Computed values

With r²SCAN, we obtain for the Rh-Tl-Ga compound Rh2TlGa [P6_3/mmc] a volume of 16.9 A^3/atom. With r²SCANh, we obtain for lithium gallium oxide (LiGaO2) [I-42d] a volume of 10.6 A^3/atom. Experiment gives LiGaO2 (Pna21) a volume of 10.75 Å³/atom (diffraction).